Calculated properties

[PBEsol+U] VRuO4 (Cmmm), +2% biaxial strain in the (001) plane, other dimensions held: density of states N(E) averaged over approximately E_F ± 0.2 eV = 0.597 states/eV per atom
[SevenNet-l3i5+D3(BJ) (machine-learned potential)] I3 Si1 (C2/m): lowest zone-centre optic mode frequency (negative when imaginary) = 20.36 cm-1
[DFT-PBE] Br2 Cl1 Cs1 Pb1 (P4/mmm), -1% biaxial strain in the (110) plane: calculated minimum direct band gap = 1.750 eV [experiment: unstrained Br2 Cl1 Cs1 Pb1 (alloy, Pnma): band gap 2.59 eV]
[DFT-PBE] Mg1 O6 Zn5 (R3), +2% biaxial strain in the (0001) plane, other dimensions held: calculated minimum direct band gap = 1.303 eV
[DFT-r2SCAN] O3 Pb1 Ru1 (Pm-3m): volume per atom = 12 A^3/atom
[DFT-PBE] Al5 Co2 Pt1 Ru2 (P4mm), +2.4% uniaxial strain along [001], other dimensions held: magnetic moment per atom = 0.0 μB per atom
[MACE-MPA-0+D3(BJ) (machine-learned potential)] orthorhombic ZnSb (Pbca), +2% uniaxial strain along [100], other dimensions held: strain-induced change in total energy = 2.435 meV atom⁻¹, stress along the uniaxial loading direction (positive for tension) = 1.592 GPa
[DFT-PBEsol] B2 In1 P3 (P3m1): density of states N(E) averaged over approximately E_F ± 0.2 eV = 0.230 states/eV per atom